DFT results

Task: estimate the r²SCAN result for Cs7Cu3As2 (P-3m1).
Answer: bulk modulus B<sub>0</sub> 3 GPa

Q: What does r2SCAN+rVV10 give for ordered Sr<sub>4</sub>Sb<sub>2</sub>Se<sub>0.5</sub>S<sub>0.5</sub> (I-4, tetragonal)?
A: The bulk modulus B<sub>0</sub> is 35 GPa.

Q: What does HSE06+D3 give for Li<sub>2</sub>Pb<sub>2</sub>Te<sub>3</sub> (R-3m, rhombohedral)?
A: The magnetic moment per atom is 0.00 μB/atom.

Q: What does r2SCAN+U give for the (100) surface of CaYFeO4 (Cmc21)?
A: The ionization potential is 5.68 eV.

Task: estimate the G0W0 from r2SCAN result for V<sub>3</sub>Zn<sub>2</sub>N (P4<sub>1</sub>32, cubic) (start: r²SCAN).
Answer: inelastic lifetime τ of 2 eV electrons in the G0W0 approximation 4.3 fs, electron inelastic mean free path λ at 2 eV in the G0W0 approximation 0.6 nm, quasihole lifetime at 2 eV from one-shot GW 5.6 fs, hole IMFP at 2 eV (G0W0) 0.9 nm and electron inelastic mean free path λ at 5 eV in the G0W0 approximation 0.3 nm

Task: estimate the HSE06 result for cubic potassium tantalum oxide.
Answer: computed direct band gap 4.24 eV, computed SOC-corrected band gap 3.45 eV, mass density 7.03 g/cm^3 and energy relative to the most stable decomposition products -65 meV/atom
When it is measured, the smallest direct gap is 4.15 eV (295 K, spectroscopic ellipsometry), the band gap is 3.6 eV (perovskite) and the density is 6.97 g/cm³ (perovskite).

Q: What does r²SCAN give for half-Heusler ZrIrAs (F-43m)?
A: The enthalpy of formation is -1.06 eV atom⁻¹.

Q: What does AMSET without the carriers' screening of phonons (r2SCAN's bands fitted to HSE06's, with spin-orbit coupling) give for Cu<sub>5</sub>Sc<sub>3</sub>Se<sub>7</sub> (P3, trigonal) (temperature: 300, bands: hse06, carriers: electrons, doping: 19)?
A: The n-type Seebeck coefficient S (10¹⁹ cm⁻³, 300 K, AMSET) is -364 μV K⁻¹, the maximum n-type power factor at 300 K (AMSET) is 7.4 μW/(cm K²), the AMSET-calculated best-axis power factor (PF) at 300 K, maximized over electron concentration is 8.1 μW/(cm K²), the n-type power factor anisotropy at 300 K (AMSET, best-axis peak over worst-axis value at the same doping) is 1.2 and the peak n-type ZT at 300 K with an assumed lattice thermal conductivity is 0.20.

Q: What does r²SCAN give for the MoTc<sub>2</sub>C<sub>2</sub> (20-25) surface (P6<sub>3</sub>/mmc, hexagonal)?
A: The surface energy γ is 3.37 J m-2.

Q: What does HSE06 give for TiIr<sub>2</sub>Zn (Fm-3m, cubic)?
A: The mass density is 14.79 g/cm^3 and the energy relative to the most stable decomposition products is -150 meV/atom.

Q: What does r2SCAN+rVV10 give for SrAl<sub>2</sub>O<sub>4</sub> (strontium monoaluminate) (C2, monoclinic)?
A: The computed band gap is 4.85 eV.
In the lab, SrAl2O4 (P21) shows a band gap of 6.5 eV.

Q: What does r²SCAN give for the β1-divanadium hydride (001) surface (a different cut)?
A: The work function Φ is 4.65 eV.